Calculated properties

Compound & Symmetry & System & Functional & Remark & Result & expt. \\
\hline
cubic BiNiY & F-43m, No. 216 & with the lattice vectors of YPtBi & GGA-PBE & doubtful: the smearing may have much effect on the result; without LO-TO splitting & highest zone-center phonon frequency 136 cm⁻¹ & - \\
rhombohedral GaZnYO4 & R3m, No. 160 & - & HSE & - & calculated smallest direct gap 4.243 eV & - \\
Nd2VCrO6 & P4/mmm & at 4 GPa & GGA-PBE & - & volume 11.3 Å³ per atom & - \\
orthorhombic AlBiPAs & Pmm2, No. 25 & - & SevenNet-0 (machine-learned potential) & without LO-TO splitting & highest zone-center phonon frequency 399 cm⁻¹ & - \\
tetragonal Al2GaP3 & I-4m2, No. 119 & with the lattice vectors of GaAl2As3 & PET-MAD-S 1.6 (machine-learned potential) & - & shear modulus (Hill average) 43.31 GPa; Young's modulus (Hill average) 101.2 GPa; elastic constant C11 114.3 GPa; elastic constant C12 8.64 GPa; elastic constant C13 29.78 GPa; elastic constant C33 93.48 GPa & - \\
trigonal Ga3PSb2 & P3m1, No. 156 & with the lattice vectors of Ga3AsSb2 & GGA-PBE & - & calculated band gap 0.00 eV & - \\
tetragonal ZrHfSi2Se8 & I-4m2, No. 119 & - & GGA-PBE & - & volume 25.2 Å³ per atom & - \\
hexagonal Ba2LiNaAs2 & P-62m, No. 189 & - & PBE+D3(BJ) & - & hole mass (harmonic mean over directions) 0.261 m_e & - \\
tetragonal ZrHfCN & P4/mmm, No. 123 & at 3 gigapascals & GGA-PBEsol & without LO-TO splitting & highest zone-center phonon frequency 558 cm⁻¹ & - \\
Al2PAs & P-4m2 & P-4m2 order with 67% unlike pairs & PET-OMAD-S (machine-learned potential) & - & energy relative to the P-4m2 order with 22% unlike pairs 0.291 meV/atom & - \\
Cu2GaAlO4 & P-3m1 & - & SevenNet-l3i5+D3(BJ) (machine-learned potential) & without LO-TO splitting & highest zone-center phonon frequency 783 cm⁻¹ & - \\
monoclinic Y2LuLaO6 & Pm, No. 6 & under uniaxial strain of -3% in the [010] direction & DFT-LDA & - & mean electron effective mass 0.92 electron masses & - \\
monoclinic NbTaTi2N4 & P2/m, No. 10 & at 12 gigapascals & r²SCAN & - & density of states within about 0.2 eV of the Fermi level 0.404 states/eV per atom & - \\
CaCu5-type Ni5La & P6/mmm, No. 191 & (11-20) in-plane biaxial strain of +3% & GGA-PBEsol & - & volume 14.1 Å³ per atom & unstrained Ni5La (P6/mmm): volume 14.42 Å³/atom (diffraction) \\
HfCoNiSi2 & I-4m2 & - & GGA-PBEsol & - & volume 13.1 Å³ per atom & - \\
NiCO3 & R-3c & no spin & r²SCAN & doubtful: it includes the strain energy of another functional's geometry & energy relative to the ferromagnetic start 1571 meV per Ni atom & - \\
InGaAlP3 & Imm2 & - & GGA-PBE & - & volume 22.7 Å³ per atom & - \\
orthorhombic Al3Pt3BC & Amm2, No. 38 & - & GGA-PBE & doubtful & density of states within about 0.2 eV of the Fermi level 0.294 states/eV per atom & - \\
triclinic Al2V2Rb2O7 & P1, No. 1 & - & PBE+U & - & volume 19.9 Å³ per atom & - \\
perovskite FeKF3 & - & - & DFT-LDA & - & formation energy -2.59 eV per atom & - \\
chalcopyrite AlLiTe2 & - & - & HSE06@PBE & - & calculated band gap 3.05 eV & - \\
orthorhombic V2GeO4F2 & Pnma, No. 62 & biaxially strained by +2% in the (100) plane, cell otherwise fixed & PET-OMat-S (machine-learned potential) & - & energy relative to the unstrained cell 6.108 meV/atom; mean in-plane stress, positive in tension 3.942 GPa & - \\
monoclinic NiPtFe2 & P2/m, No. 10 & - & GGA-PBE & - & formation energy -0.08 eV per atom & - \\
HfNb5N6 & P-31m & - & GGA-PBE & - & volume 11.1 Å³ per atom & - \\